DFT results

monoclinic Nb2Re3 (space group C2/m) was studied in HSE06, where its computed energy gap equals 0.00 eV.
Within sX-LDA, Mg2CdZnO4 (space group P-4m2) (+3% biaxial strain in the (001) plane, other dimensions held) is found to have a computed minimum vertical band gap of 2.608 eV.
tetragonal Zr4TiNb3Ge4 (space group I-42m) was studied in r²SCAN+SOC, where its V/N equals 18.5 Å^3/atom.
Pd4Cu2InSn (space group Cmmm) was studied in mBEEF, where its V/N equals 15.1 Å^3/atom.
Au3Si (space group I4/mcm) (on the lattice of Ir3Si) was studied in LDA, where its density of electronic states g(E) within roughly 0.2 eV on either side of the Fermi level equals 0.363 states/eV per atom.
Within PBEsol, LuScIn4S8 (space group C2/m) (-1% biaxial strain in the (010) plane) is found to have a density of electronic states g(E) within roughly 0.4 eV on either side of the Fermi level of 0.381 states/eV per atom, an E_strain of 1.055 meV per atom and a ⟨σ∥⟩ (tension positive) of -0.711 GPa.
orthorhombic CdTiO3 (space group Cmc21) was studied in PBEsol, where its computed energy gap equals 2.10 eV. Measurements on CdTiO3 (Pnma) find a band gap of 2.8 eV (powder, diffuse reflectance).
Within PBEsol, CuSnAsTe (space group R3m) is found to have a C13 of 37.64 GPa, a C33 of 97.50 GPa, a C44 of 18.90 GPa, a Poisson's ratio νH in the Hill approximation of 0.351, a vL (polycrystal) of 3.744 km s⁻¹ and a vt (polycrystal) of 1.794 km s⁻¹.